- CeCuOTe (P4/nmm): DFT-PBEsol a 4.031 angstrom, c 9.216 angstrom, ρ<sub>calc</sub> 7.701 g/cc, mean nearest-neighbour distance 2.481 angstrom, mean Te–neighbor distance (4 nearest neighbors) 2.621 angstrom; vs measured: a = 4.15 Å (single crystal, 153 K, single-crystal X-ray diffraction)
- AgAu<sub>5</sub>, (10-10)-oriented slab, thickness ≈ 9 Å, indexed as {11-20} in the underlying hexagonal cell: DFT-PBEsol a 4.787 angstrom, cell length b 4.954 angstrom, mean nearest-neighbour distance 2.747 angstrom, geometric thickness (center to center of the outermost atoms) 6.905 angstrom
- InAsS<sub>4</sub> (I-4), substitutional Zn impurity at the In site (Zn<sub>In</sub>), 1-in-5 replacement: DFT (r2SCAN) a 5.727 angstrom, c 9.385 angstrom, average distance from the impurity site to the 4 nearest atoms 2.343 angstrom, lattice volume change on a per-atom basis -2.511 %
- CuYBaTe<sub>3</sub> (Cmcm), substitutional Zn impurity at the Cu site (Zn<sub>Cu</sub>), 25% Zn-doped: DFT (r2SCAN) a 4.427 angstrom, cell length b 15.02 angstrom, c 11.46 angstrom, average distance from the impurity site to the 4 nearest atoms 2.675 angstrom, lattice volume change on a per-atom basis 0.651 %
- AgBSe<sub>2</sub> (P-1): HSE06+D3 a 4.521 angstrom, cell length b 7.062 angstrom, c 7.097 angstrom, ρ<sub>calc</sub> 4.585 g/cc, mean nearest-neighbour distance 2.076 angstrom, average layer-to-layer distance 6.053 angstrom
- Ga3BP4 (P-4m2), Si substituting for Ga (site 2 of 2), 1 in 12: DFT (r2SCAN) a 3.685 angstrom, c 10.48 angstrom, average distance from the impurity site to the 4 nearest atoms 2.252 angstrom, lattice volume change on a per-atom basis -0.801 %
- SnV<sub>2</sub>HfS<sub>8</sub> (Pm): r2SCAN+D3(BJ) a 5.752 angstrom, cell length b 3.483 angstrom, c 12.06 angstrom, ρ<sub>calc</sub> 4.505 g/cc, mean nearest-neighbour distance 2.412 angstrom, conventional-cell β 90.39 deg
- Nb<sub>2</sub>Zr<sub>4</sub>C<sub>3</sub>N<sub>3</sub> (C2/m): DFT (r2SCAN) a 5.640 angstrom, cell length b 9.690 angstrom, c 5.621 angstrom
- D022 Pt<sub>3</sub>V (I4/mmm), substitutional Zr impurity at the Pt site (Zr<sub>Pt</sub>) (site 2 of 2), 1-in-27 replacement: DFT (r2SCAN) a 3.880 angstrom, c 7.936 angstrom, average distance from the impurity site to the 12 nearest atoms 2.805 angstrom, lattice volume change on a per-atom basis 1.393 %
- CoBiAsO5 (P-1): DFT (r2SCAN) a 5.250 angstrom, cell length b 6.840 angstrom, c 6.853 angstrom
- Hf<sub>4</sub>SbAs<sub>2</sub>P (P-6m2), substitutional Bi impurity at the Sb site (Bi<sub>Sb</sub>), 1-in-4 replacement: DFT (r2SCAN) a 3.808 angstrom, c 12.97 angstrom, average distance from the impurity site to the 6 nearest atoms 2.965 angstrom, lattice volume change on a per-atom basis 0.438 %
- RbSnCl3 (P21/m): hybrid DFT (HSE06) a 5.905 angstrom, cell length b 7.359 angstrom, c 8.518 angstrom, ρ<sub>calc</sub> 2.920 g/cc, mean nearest-neighbour distance 2.693 angstrom, conventional-cell β 107.4 deg
- Mo<sub>4</sub>S<sub>5</sub>Se<sub>2</sub>Te (P3m1): r2SCAN+D3(BJ) a 3.244 angstrom, c 25.43 angstrom
- InPt<sub>4</sub>Sc<sub>3</sub> (R-3m): DFT (r2SCAN) a 4.625 angstrom, c 22.91 angstrom, ρ<sub>calc</sub> 12.09 g/cc, mean nearest-neighbour distance 2.767 angstrom, minimum interatomic distance 2.704 angstrom
- Rh<sub>3</sub>Zr<sub>2</sub>Si (R-3m): DFT (r2SCAN) a 5.322 angstrom, c 11.65 angstrom
- In<sub>4</sub>Zn<sub>3</sub>La<sub>2</sub>Mg (C222): DFT (r2SCAN) a 6.357 angstrom, cell length b 6.369 angstrom, c 11.67 angstrom